Simulation summary

We ran DFT-HSE06 on triclinic Sn$_{5}$AlBeHg$_{6}$Cu$_{11}$Te$_{24}$ (P1, No. 1) and found that its E$_{f}$ is -0.29 eV atom⁻¹.
When O as a dilute alloying solute in monoclinic W$_{3}$Ti$_{2}$N$_{5}$ (C2/m, No. 12) is calculated with DFT-r2SCAN, the solution energy of O on the N site is -3.22 eV, the enthalpy of solution of O substituting for N at the solubility limit is 0.30 eV and the O_N defect relaxation volume ΔV$_{rel}$ is 0.2 Å³.
We ran DFT-r2SCAN on Sc6Ta2C7 (Fm-3m) (remark: the magnetic order is undecided) and found that its largest local moment is 0.03 μB, its μ_0M_s is 0.06 T and its absolute spin polarisation at the Fermi level is 49 %.
We ran r2SCAN+U on the (120) surface of orthorhombic CaVO3 (Pnma) (on: anion) and found that its H adsorption energy at an anion site is -0.64 eV.
When Ta4RePt2 (P21/m) is calculated with DFT-r2SCAN, the shear modulus is 84 GPa and the modulus of elasticity is 226 GPa.
We ran an optimally tuned hybrid with spin-orbit coupling on In3AlS6 (R3) and found that its calculated energy band gap is 2.02 eV.
We ran the study of adsorption in HSE06+D4 (starting from r2SCAN's structures) on monoclinic Cu$_{3}$Te$_{2}$(001) (P2$_{1}$/m, No. 11) and found that its ΔE_H* (HSE06+D4) is 0.67 eV, its adsorption energy E$_{ads}$ of CO calculated using HSE06 with the D4 dispersion correction is -0.46 eV and its ΔΔE_ads(H − CO) with the D4-corrected HSE06 hybrid functional is 1.12 eV.
We ran DFT-PBEsol on cubic PbRh$_{2}$Lu(331) (Fm-3m, No. 225) and found that its WF is 3.58 eV.
When monoclinic V$_{5}$TaTl$_{2}$O$_{16}$ (Pm, No. 6) is calculated with DFT-r2SCAN, the density ρ is 5.35 g/cm³, the decomposition energy (negative if stable) is 36 meV per atom and the E$_{coh}$ is 5.78 eV atom⁻¹.
When rhombohedral LaKTe$_{2}$ (R-3m, No. 166) is calculated with r2SCAN+rVV10, the calculated minimum direct band gap is 2.43 eV.
We ran DFT-r2SCAN on hexagonal NiCoGe (P6$_{3}$/mmc, No. 194) and found that its cell volume per atom is 11.6 Å³ per atom.
We ran HSE06+D3 on geikielite (MgTiO3) (R-3) and found that its calculated minimum direct band gap is 5.44 eV, its density ρ is 4.03 g/cm³ and its decomposition energy (negative if stable) is -32 meV per atom. Experiment gives it a band gap of 3.7 eV (298 K) and a density of 3.89 g/cm³.
We ran r2SCAN+rVV10 on Sn7H (P-3m1) and found that its E$_{f}$ is 0.06 eV atom⁻¹.
When cubic Al$_{5}$Sc$_{3}$O$_{12}$ (Ia-3d, No. 230) is calculated with a fit to the RPA's screening (on r2SCAN's bands), the reciprocal screening length is 1.43 Å⁻¹.
When rhombohedral Ti$_{5}$C$_{3}$O$_{2}$ (R-3m, No. 166) is calculated with DFT-r2SCAN, the E$_{f}$ is -1.75 eV atom⁻¹.
We ran DFT-r2SCAN on WRePt2 (Pmm2) and found that its calculated energy band gap is 0.00 eV.
When triclinic Mo$_{6}$Y$_{11}$Ba$_{18}$SbO$_{54}$ (P-1, No. 2) is calculated with DFT-r2SCAN (remark: the magnetic order is undecided), the largest local moment is 0.37 μB and the μ_0M_s is 0.00 T.
We ran DFT-HSE06 on monoclinic W$_{2}$ZnSrNa$_{8}$N$_{8}$ (C2, No. 5) and found that its calculated minimum direct band gap is 2.66 eV, its calculated E$_{g}$^SOC is 2.63 eV, its density ρ is 4.45 g/cm³ and its decomposition energy (negative if stable) is 18 meV per atom.
When orthorhombic Bi$_{2}$O$_{3}$(110) (P2$_{1}$2$_{1}$2, No. 18) is calculated with DFT-r2SCAN, the surface energy σ is 0.42 J/m².
When monoclinic Bi$_{15}$Ni$_{25}$S$_{16}$ (Pm, No. 6) is calculated with r2SCAN+rVV10, the total magnetic moment per atom is 0.00 μ_B/atom.
We ran r2SCAN+rVV10 on tetragonal AlBe$_{3}$Cu$_{3}$SiTe$_{8}$(110) (P-4, No. 81) (remark: may be polar) and found that its surface energy σ is 0.60 J/m².
We ran DFT-r2SCAN on tetragonal SnTi$_{3}$O$_{8}$ (P-4m2, No. 115) and found that its total magnetic moment per atom is 0.00 μ_B/atom.
We ran DFT-HSE06 on cubic AlIn$_{3}$P$_{4}$ (P-43m, No. 215) and found that its calculated energy band gap is 2.01 eV. Experimentally, AlIn3P4 (alloy, P63mc) has a band gap of 2.05 eV (nanostructure, 300 K, cathodoluminescence).
When cubic CaSrN (F-43m, No. 216) is calculated with vdW-DF-cx, the density ρ is 3.11 g/cm³, the decomposition energy (negative if stable) is 34 meV per atom and the D(E$_{F}$) is 0.13 per eV per atom.